First-principles data

LDA predicts that YInSc2Te2 (P4mm) has a volume per atom of 24.8 Å³/atom.

r2SCAN predicts that germanium dioxide (Fddd) has a Tr(κ_L)/3 at 300 K of 36.84 W/m-K and an average κ_L at 300 K (isotopically pure) of 38.12 W/m-K. As measured, GeO2 (P42/mnm) has a thermal conductivity of 52.9 W/(m K) (film, 1100 nm, along c, 300 K, time-domain thermoreflectance).

HSE06 predicts that CuZnIn (F4̄3m) (fixed PtZnIn cell) has an electronic DOS in a window of about ±0.2 eV centered on the Fermi energy of 0.308 states/eV per atom and a mean Fermi speed of 14.23 10⁵ m/s.

HSE06 gives CaMgAgAu (Cm) an electronic DOS in a window of about ±0.4 eV centered on the Fermi energy of 0.396 states/eV per atom and a mixing enthalpy with respect to R3̄m CaMgAu₂ and R3̄m CaMgAg₂ of -14.47 meV/atom.

PET-OMAD-S (machine-learned potential) gives AgCuSb (F-43m) a frequency of the lowest Γ-point optical mode (negative values denote imaginary frequencies) of 114.0 cm^-1.

mBEEF predicts that FrLuTe₂ (P6₃/mmc) has a calculated minimum vertical band gap of 2.253 eV.

r2SCAN50 predicts that magnesium germanium nitride (R3m) (uniaxial strain ε = +1% along [0001]) has a calculated minimum vertical band gap of 4.658 eV, a total energy per atom referenced to zero strain of 1.142 meV/atom and a longitudinal stress in uniaxial tension (+) or compression (−) of 3.346 GPa. In the lab, MgGeN2 (Pna21) shows a band gap of 4.28 eV (film, optical transmittance).

MACE-MPA-0 (machine-learned potential) predicts that MgHfGa₆ (P4/mmm) has a Hill shear modulus of 24.12 GPa, an isotropic Young's modulus in the Voigt–Reuss–Hill (VRH) scheme of 65.45 GPa, a C11 of 110.5 GPa, a C12 of 54.19 GPa, a C13 of 61.66 GPa and a C33 of 108.0 GPa.